Computed values

hexagonal cesium nickel chloride (CsNiCl₃) (P6₃/mmc, hexagonal) by r2SCAN+U+rVV10 (remark: without LO-TO splitting) → highest zone-center phonon frequency 284 cm-1; vs measured: highest zone-centre phonon = 258.1 cm⁻¹ (powder, Raman at room temperature)
cubic NiGaCr₄Se₈ (F-43m, cubic) by r2SCAN (remark: without LO-TO splitting) → highest zone-center phonon frequency 298 cm-1
rhombohedral La₂ZnZrO₆ (R-3, rhombohedral) by r2SCAN (remark: has imaginary modes; without LO-TO splitting) → highest zone-center phonon frequency 700 cm-1
cubic Ti₈ON₇ (Fm-3m, cubic) by r2SCAN (remark: without LO-TO splitting) → highest zone-center phonon frequency 674 cm-1
MgAl2Se4 (I-42m) by r2SCAN+rVV10 (remark: without LO-TO splitting) → highest zone-center phonon frequency 420 cm-1
monoclinic CrW₂Te₂Se₄ (Pc, monoclinic) by r2SCAN+rVV10 (remark: without LO-TO splitting) → highest zone-center phonon frequency 303 cm-1
monoclinic TeS₂O₈ (C2/m, monoclinic) by r2SCAN+rVV10 (remark: has imaginary modes; without LO-TO splitting) → highest zone-center phonon frequency 1312 cm-1
L12 Mn3Rh (Pm-3m) by r2SCAN (remark: without LO-TO splitting) → highest zone-center phonon frequency 267 cm-1
cubic PtAsP (P2₁3, cubic) by r2SCAN (remark: without LO-TO splitting) → highest zone-center phonon frequency 416 cm-1
rhombohedral Y₂MnSnO₆ (R3, rhombohedral) by r2SCAN+U (remark: without LO-TO splitting) → highest zone-center phonon frequency 611 cm-1
trigonal cesium scandium molybdate (CsScMo₂O₈) (P-3m1, trigonal) by r2SCAN (remark: without LO-TO splitting) → highest zone-center phonon frequency 986 cm-1
orthorhombic PrLuSe₃ (Cmcm, orthorhombic) by r2SCAN+rVV10 (remark: without LO-TO splitting) → highest zone-center phonon frequency 218 cm-1